Computed values

At the vdW-DF-cx level, trigonal ZrNbSe4 [No. 164] shows a calculated band gap of 0.00 eV. At the HSE06@PBE level, monoclinic LaYTaNbO8 [No. 3] ((001)-plane biaxial strain: -0.75%) shows a calculated smallest direct gap of 5.739 eV. At the PBEsol level, rhombohedral Sc2RuBiO6 [No. 146] ((0001)-plane biaxial strain: +1.5%) shows a density of states within about 0.2 eV of the Fermi level of 0.493 states/eV per atom, a spin polarisation near the Fermi level of -97.89 % and a largest spin moment on one atom of 0.811 μB. According to r2SCAN, monoclinic Mg3Zn5O8 [No. 6] (uniaxial strain ∥ [001]: -1%) has a longest distance from O to its first shell of neighbours of 1.989 Å and a mean transverse strain of 0.350 %. At the BLYP level, RuCoNi2Si8 [P4/mmm] shows a calculated band gap of 0.00 eV. At the PBE+D3(BJ) level, InGa3Te4 [P3m1] (remark: doubtful: the gap is so narrow that the bands may be inverted) shows an electron effective mass of 0.35 m_e. According to PBEsol, hexagonal La2O3 [P-3m1] (-3% biaxial strain in the (0001) plane) has a volume of 15.6 Å³/atom. As measured, unstrained La2O3 (Ia-3) has a volume of 18.62 Å³/atom (diffraction). According to PET-OMat-S (machine-learned potential), orthorhombic Sn3Ge2Pb [No. 44] has a shear modulus (Hill average) of 19.46 GPa and a Young's modulus (Hill average) of 49.76 GPa. At the r2SCAN level, α-Ta5Si3 [No. 140] ((110)-plane biaxial strain: +1%) shows a density of states within about 0.4 eV of the Fermi level of 0.346 states/eV per atom, an energy relative to the unstrained cell of 4.225 meV/atom and a mean in-plane stress, positive in tension of 4.239 GPa. At the PBEsol level, zincblende GeC [No. 216] ((001)-plane biaxial strain: +1%) shows a mean electronic relative permittivity of 8.052, a long-wavelength refractive index (mean over directions) of 2.838 and a birefringence (extraordinary less ordinary index) of -0.026. At the PBE+D3(BJ) level, tetragonal CaSe2 [No. 139] (uniaxial strain ∥ [001]: +1%) shows a lowest optical phonon at the zone centre (negative if imaginary) of 15.20 cm⁻¹. According to PBE, beta-NaS [P63/mmc] (at 2 GPa) has a lattice constant a of 4.421 Å, a lattice constant c of 9.966 Å, a density of 2.167 g/cm³, a mean distance to the nearest neighbour of 2.504 Å, a shortest distance from S to its first shell of neighbours of 2.164 Å and a longest distance from S to its first shell of neighbours of 2.164 Å. As measured, NaS (β, Li2O2 type, P63/mmc) at ambient pressure has a = 4.494, c = 10.228 Å (X-ray diffraction) and a density of 2.05 g/cm³. According to HSE06@PBE, a nanosheet of WSeTe has a calculated smallest direct gap of 1.628 eV. At the GFN1-xTB (tight binding) level, monoclinic PtCo2NiSi8 [No. 12] shows a lowest optical phonon at the zone centre (negative if imaginary) of -25.49 cm⁻¹. At the HSE03 level, tetragonal BaZnSbF [No. 129] (in the BaZnAsF lattice) shows a calculated band gap of 0.19 eV. At the rigid-ion Morse (force field) level, tetragonal SrTiO3 [No. 127] ((110)-plane biaxial strain: -1.6%) shows an energy relative to the unstrained cell of 5.247 meV/atom and a mean in-plane stress, positive in tension of -4.465 GPa. According to PBE, a nanosheet of In2SeS (+1.5% in-plane biaxial strain) (remark: doubtful) has an electron affinity of 4.64 eV. At the HSEsol level, 2H-AlN shows a calculated band gap of 5.52 eV. In the lab, it shows a band gap of 6.28 eV. At the GW (G₀W₀@PBEsol) level, wurtzite CdSe [P63mc] shows a calculated smallest direct gap of 1.292 eV. Measurements on CdSe (P63mc) find a band gap of 1.74 eV (α, 298 K). At the PET-OMat-S (machine-learned potential) level, hexagonal Pt3Zn3Sn2 [No. 187] (remark: without LO-TO splitting) shows a highest zone-center phonon of 197 cm-1. At the r²SCAN+D3(BJ) level, TiPt3SSe7 [Pm] (+2.4% uniaxial strain along [010]) shows a volume of 21.5 Å³/atom. According to PBEsol, tetragonal PdSe [No. 84] has an elastic constant C33 of 168.4 GPa and an elastic constant C44 of 14.55 GPa. At the PBEsol level, orthorhombic NbWTaSi6 [No. 42] shows a density of 8.214 g/cm³, a mean distance to the nearest neighbour of 2.640 Å, a lattice constant a of 4.586 Å, a lattice constant b of 8.038 Å, a lattice constant c of 13.74 Å and a mean distance from the Ta site to its 10 nearest neighbours of 2.663 Å. At the PET-OMAD-S+D3(BJ) (machine-learned potential) level, rhombohedral In2GaAlS6 [No. 146] (pressure: 1 GPa) shows a volume of 18.8 Å³/atom. According to SevenNet-0 (machine-learned potential), La2MnCoSi2 [P-4m2] has a volume of 20.5 Å³/atom. According to HSE06@PBE, tetragonal Sr2GaTaO6 [No. 87] (uniaxial strain ∥ [001]: -2%) has a calculated smallest direct gap of 6.036 eV. According to PBE, Ru2CoAg [Pmmm] (remark: doubtful) has a lattice constant b of 3.688 Å and a lattice constant c of 5.784 Å. According to PBEsol, tetragonal MgAl2ZrO6 [No. 123] has a volume of 9.5 Å³/atom. According to PET-OMAD-S (machine-learned potential), hexagonal B6N5P [No. 189] (remark: doubtful: it includes the strain energy of another functional's geometry) has a formation energy of -0.87 eV/atom. At the LDA level, SnSiC2 [R3m] shows a hole mass (harmonic mean over directions) of 0.410 m_e. According to PBEsol, orthorhombic FePdB2 [No. 38] (in the FeNiB2 lattice) has a magnetic moment of 0.24 μB/atom. At the PBE level, orthorhombic Pb2BiTaO6 [No. 38] (-2.25% (001) biaxial strain, out-of-plane dimension fixed) (remark: doubtful) shows a hole mass (harmonic mean over directions) of 0.581 m_e.